Simulation summary

Formula & Space group & Case & Functional & Result & experiment \\
\hline
Ta$_2$W$_4$CN$_5$ & P3m1 & - & PET-OMat-S (machine-learned potential) & elastic constant C44 257.7 GPa; Poisson's ratio (Hill average) 0.243; longitudinal speed of sound in a polycrystal 6.456 km/s; transverse speed of sound in a polycrystal 3.761 km/s; elastic Debye temperature 566.5 K & - \\
WCo3PtFe3 & P-4m2 & - & MACE-MPA-0 (machine-learned potential) & elastic constant C44 121.5 GPa; Poisson's ratio (Hill average) 0.319 & - \\
ZrNb$_4$AlN$_6$ & P3m1 & - & PET-OMat-S (machine-learned potential) & elastic constant C44 160.8 GPa & - \\
LiPt$_3$ & Pm-3m & - & PBEsol & elastic constant C44 126.9 GPa; Poisson's ratio (Hill average) 0.300; longitudinal speed of sound in a polycrystal 4.434 km/s; transverse speed of sound in a polycrystal 2.369 km/s; elastic Debye temperature 326.9 K & - \\
InGaNAs & R3m & - & MACE-MPA-0 (machine-learned potential) & elastic constant C44 21.66 GPa & - \\
wurtzite CdTe & P6$_3$mc & B4-type starting model & bond-order (force field) & elastic constant C44 14.11 GPa; Poisson's ratio (Hill average) 0.313; longitudinal speed of sound in a polycrystal 3.151 km/s; transverse speed of sound in a polycrystal 1.644 km/s; elastic Debye temperature 168.8 K & CdTe (F-43m): Poisson's ratio = 0.4, longitudinal speed of sound = 3.08 km/s; CdTe (cubic, F-43m): Debye temperature = 160 K; CdTe (zincblende, F-43m): transverse speed of sound = 1.7 km/s (300 K) \\
NaLiAl$_2$Se$_4$ & P4/mmm & - & PET-OMAD-S (machine-learned potential) & elastic constant C44 29.20 GPa & - \\
rhombohedral SnTe & - & - & PBEsol & elastic constant C44 52.32 GPa; Poisson's ratio (Hill average) 0.241; longitudinal speed of sound in a polycrystal 3.721 km/s; transverse speed of sound in a polycrystal 2.173 km/s; elastic Debye temperature 227.0 K & SnTe (Fm-3m): Poisson's ratio = 0.267 (isotropic average of measured elastic constants), longitudinal speed of sound = 3005 m/s, or 3.005 km/s, transverse speed of sound = 1838 m/s; SnTe (NaCl structure, Fm-3m): Debye temperature = 170.5 K (from elastic constants, from room-temperature elastic constants) \\
InGa4Al3Sb8 & R3m & - & PET-MAD-S 1.6 (machine-learned potential) & elastic constant C44 22.76 GPa; Poisson's ratio (Hill average) 0.271; Vickers hardness (empirical estimate) 3.935 GPa; longitudinal speed of sound in a polycrystal 4.059 km/s; transverse speed of sound in a polycrystal 2.276 km/s; elastic Debye temperature 243.0 K & - \\
TiMo$_2$SiC$_4$ & P3m1 & P3m1-ordered, unlike-pair fraction 30% & SevenNet-l3i5 (machine-learned potential) & elastic constant C44 11.53 GPa; highest zone-centre vibration of the computed cell 795.5 cm⁻¹; energy relative to the P3m1 order with 20% unlike pairs 3.438 meV/atom; Poisson's ratio (Hill average) 0.428; longitudinal speed of sound in a polycrystal 6.550 km/s; transverse speed of sound in a polycrystal 2.319 km/s & - \\
hexagonal diamond Sn & - & - & vdW-DF-cx & elastic constant C44 17.03 GPa; Poisson's ratio (Hill average) 0.275; Vickers hardness (empirical estimate) 3.241 GPa; longitudinal speed of sound in a polycrystal 3.547 km/s; transverse speed of sound in a polycrystal 1.976 km/s; elastic Debye temperature 198.7 K & Sn (I41/amd): Knoop hardness = 6.8 kgf/mm² (10 g load, mechanically polished), transverse speed of sound = 1.67 km/s (293 K, isotropic solid); Sn (metallic, I41/amd): Debye temperature = 200 K; Sn (phase not stated): longitudinal speed of sound = 3.32 km/s (bulk (plate) velocity); Sn (tetragonal, I41/amd): Poisson's ratio = 0.33 (298 K) \\
Hg$_2$ZnS$_2$Se & I-4m2 & - & PET-OMAD-S (machine-learned potential) & elastic constant C44 21.11 GPa & - \\